Calculated properties

GeSi3 (P3m1), neutral H_i defect, 48-atom cell, Si-rich by DFT-PBE (remark: doubtful: it includes the strain energy of another functional's geometry) → formation energy 1.67 eV
AgAl2Cu (P4mm), (110) surface plane, 6.0 Å film by DFT-PBE → work function 4.38 eV
W2Mo2Ge3Si5 (Pm), neutral Si-on-W antisite (next to 4 Ge and 6 Si), 24-atom cell by DFT-PBEsol → density of states within about 0.4 eV of the Fermi level 0.330 states/eV per atom
Si2SeS3 (C2) by PBE+D3 (remark: doubtful: it includes the strain energy of another functional's geometry) → formation energy -0.65 eV per atom
Hf2S2SeTe (Pm) by PBE+D3(BJ) → density of states within about 0.4 eV of the Fermi level 0.331 states/eV per atom
CaGa2Si2 (I4/mmm) by MACE-MPA-0 (machine-learned potential) (remark: doubtful: the cell and its end members may not have kept one structure) → energy of mixing from CaGa4 and CaSi4 in the C2/m structure 68.65 meV/atom
Si6TaW2 (C2/m), (100) surface plane, 11.9 Å film by DFT-PBEsol → work function 4.33 eV
alpha-cristobalite O2Si, (001) surface plane, 10.6 Å film by HSE06@PBE → theoretical smallest direct gap 5.499 eV [expt.: bulk O2Si (P42/mnm): optical gap 8.75 eV (single crystal, 290 K, optical absorption threshold)]
Mg2SSe (R-3m) by DFT-PBEsol → lattice constant a 3.757 Å, lattice constant c 18.41 Å, density 3.533 g/cm³, mean distance to the nearest neighbour 2.640 Å, mean distance from S to its 6 nearest neighbours 2.622 Å
Ti3VO8 (Cmmm), Sc substituting for Ti (site 1 of 2), 1 in 6 by DFT-PBEsol → net spin moment of the cell 0.997 μB, largest spin moment on one atom 0.557 μB
CIY (C2/m), 2D form, 1 layer by PBE+rVV10L → density of states within about 0.2 eV of the Fermi level 0.280 states/eV per atom
AuBr3Rb (C2/m), (010) surface plane, 11.2 Å film by PBEsol+D3 → electron affinity 5.34 eV
As2GaIn2P (P3m1) by DFT-PBE → elastic constant C44 26.51 GPa, Poisson's ratio (Hill average) 0.273, Vickers hardness (empirical estimate) 4.367 GPa, longitudinal speed of sound in a polycrystal 4.310 km/s, transverse speed of sound in a polycrystal 2.409 km/s, elastic Debye temperature 267.2 K
hexagonal GeSb4Te7 (P-3m1), Pb_Sb defect (site 2 of 2), 1 in 16 by MACE-MPA-0 (machine-learned potential) (remark: doubtful: it includes the strain energy of another functional's geometry) → substitution energy -0.41 eV
FeB-type TiSi (Pnma), (001) surface, 10.0 Å film by DFT-PBE → work function 4.08 eV
TlBi2 (P6/mmm), (11-20) surface, 14.4 Å film by DFT (r2SCAN) (remark: doubtful: it includes the strain energy of another functional's geometry) → surface energy 0.24 J/m²
Cu2GaInO4 (P-3m1), (10-10) surface plane, 10.9 Å film by DFT-PBEsol → electron affinity 4.68 eV
Al8MoTi3 (Imm2), neutral B_i defect, 24-atom cell, from the pure elements by DFT-PBEsol → formation energy 0.48 eV
tetragonal Si2W, (101) surface plane, 5.9 Å film by DFT-PBEsol → mean distance to the nearest neighbour 2.539 Å, distance between the film's outermost nuclei 4.701 Å, shortest distance between two atoms 2.532 Å
Ag4Bi2Ca (R-3m), (10-10) surface plane, 7.0 Å film by DFT-PBE → density of states within about 0.2 eV of the Fermi level 0.271 states/eV per atom
CTa (P63mc), neutral V_Ta defect (site 1 of 2), 32-atom cell, Ta-rich by DFT (r2SCAN) → formation energy 4.12 eV
AuIrNi2 (Pmmm) by DFT-PBEsol → net magnetic moment 0.23 μB per atom
Cd2SSe (P63mc) by DFT (r2SCAN) → formation energy -0.77 eV per atom
CdHgTe2 (P-4m2) by PET-MAD-S 1.6 (machine-learned potential) → shear modulus (Hill average) 8.38 GPa, Young's modulus (Hill average) 23.41 GPa, energy of mixing from HgTe and CdTe in the F-43m structure 0.830 meV/atom, Poisson's ratio (Hill average) 0.397, longitudinal speed of sound in a polycrystal 2.714 km/s, transverse speed of sound in a polycrystal 1.121 km/s
MoSe4W (P-6m2), neutral Se_W defect, 24-atom cell by rev-vdW-DF2 → net spin moment of the cell 0.001 μB, largest spin moment on one atom 0.000 μB
CrSe8Ta3, 2D form by DFT (LDA) → work function 5.01 eV
Al3AsSb2 (P3m1) by hybrid DFT (HSE06) → theoretical widest gap near the Fermi level 0.958 eV, theoretical gap between filled and empty levels 0.958 eV
HfN6Ti4V (P3m1), O_N defect (site 2 of 6), 4.17% O by DFT (r2SCAN) (remark: doubtful: the cells may differ in a second way, such as a distortion that only some of them made, so their differences needn't come from the stated change) → mean distance from the doped site to its 6 nearest neighbours 2.234 Å
LiS2Sb (C2/c), (001) surface plane, 5.5 Å film by PET-OMat-S (machine-learned potential) → surface energy 0.13 J/m²
half-Heusler MnPtSb, (110) surface plane, 6.6 Å film by DFT-PBE → net magnetic moment 1.35 μB per atom
Li2PSbZn2 (P-4m2) by PET-MAD-S 1.6 (machine-learned potential) → elastic Debye temperature 371.6 K
BiS4Ta (P-6m2), Pb_Bi defect, 1 in 4 by PBE+D3(BJ) → lattice constant a 3.470 Å, mean distance from the doped site to its 6 nearest neighbours 2.690 Å